Simulation summary

CdCo2AsP (I4mm, #107) | r2SCAN (remark: doubtful: it includes the strain energy of another functional's geometry) | E_f: -0.1 eV atom⁻¹
Pb2I3Br (P-3m1, #164), fixed Ba2I3Br cell | HSE06 (remark: doubtful: two programs disagree under PBEsol) | electron effective mass: 0.35 m_0
CuBS2 (P21), +1.5% uniaxial strain along [001], other dimensions held | DD-RSH-CAM | calculated min. direct gap: 2.685 eV; vs experiment: unstrained CuBS2 (I-42d): band gap 3.61 eV (powder, UV-Vis diffuse reflectance)
Fe6O (P-31m, #162) | r2SCAN | density of states N(E) averaged over approximately EF ± 0.2 eV: 0.680 states/eV per atom | electron spin polarization in an energy window around EF: -72.19 % | maximum local spin moment: 2.931 μB
FePt2Pd6 (C2/m), +3% shear strain between [001] and [010] | PBEsol | density of states N(E) averaged over approximately EF ± 0.2 eV: 1.095 states/eV per atom | electron spin polarization in an energy window around EF: -8.03 % | maximum local spin moment: 3.336 μB | elastic strain energy: 4.217 meV/atom | shearing stress: 3.136 GPa
In4Ga2Se5S (P3m1) | B1WC | calculated energy band gap: 1.3 eV
wolframite InTaO4, (001) biaxial strain, ε = +1% | CAM-B3LYP | calculated energy band gap: 8.4 eV
WAs2 (Cmc21), -0.5% uniaxial strain along [001] | HSE06 | calculated energy band gap: 0.0 eV
C2H8Cl2N4Se2Zn (P-1, #2) | mBJ (remark: doubtful) | harmonic average of the effective mass of holes over crystal directions: 5.411 m_0
C16H12N2O8PtS4 (P-1, #2), at 6 GPa | r2SCAN+D3(BJ) | distance from platinum to the furthest atom in its first coordination sphere: 2.297 Å | relative volume change: -17.30 %
BeHgSi2As4 (I-4, #82) | HSE06 | calculated min. direct gap: 1.861 eV
BaZn (Pnma, #62) | WC (remark: doubtful: it includes the strain energy of another functional's geometry) | E_f: -0.1 eV atom⁻¹
Y4Au2InGa (R-3m) | PET-OMat-S (machine-learned potential) (remark: without LO-TO splitting) | highest phonon wavenumber at q = 0 (without LO–TO splitting): 156 cm^-1
MoCo7 (P-6m2, #187) | PBEsol | atomic volume: 11 Å^3/atom
Ta5VRhSb (Pmm2) | r2SCAN | net magnetic moment μ: 0.2 μ_B/atom
NiIn4 (I41/a, #88) | PET-OMat-S (machine-learned potential) | single-crystal elastic constant C44: 14.84 GPa | isotropic Poisson ratio (VRH): 0.340 | vL (polycrystal): 3.147 km/s | polycrystalline shear wave velocity: 1.550 km/s | θD from elastic constants: 181.4 K
PbAg2SnS4 (Imma, #74) | r2SCAN | E_f: -0.3 eV atom⁻¹
TaN (P63/mmc, #194) | PBEsol | density of states N(E) averaged over approximately EF ± 0.2 eV: 0.466 states/eV per atom
Nb2RuIrO8 (Imm2), +1% biaxial strain in the (001) plane | r2SCAN+SOC | net magnetic moment μ: 0.1 μ_B/atom
SrTiF6 (R-3m, #166) | PBEsol | arithmetic mean of the Voigt and Reuss shear moduli: 15.57 GPa | Young's modulus (Voigt–Reuss–Hill average): 43.14 GPa | single-crystal elastic constant C11: 85.90 GPa | single-crystal elastic constant C12: 64.66 GPa | single-crystal elastic constant C13: 36.29 GPa
Co3Zn2B2 (Cmmm, #65) | MACE-MPA-0 (machine-learned potential) | lowest Γ-point phonon frequency excluding acoustic modes (imaginary reported as negative): 106.0 cm^-1
KMoOsO6 (P-31m, #162) | N12 (remark: doubtful) | net magnetic moment μ: 0.0 μ_B/atom
Sc4SiO8 (C2/m) | MACE-MPA-0 (machine-learned potential) | bulk elastic modulus: 126 GPa
Ru2NiAl3 (P4/mmm, #123) | r2SCAN | density of states N(E) averaged over approximately EF ± 0.2 eV: 0.531 states/eV per atom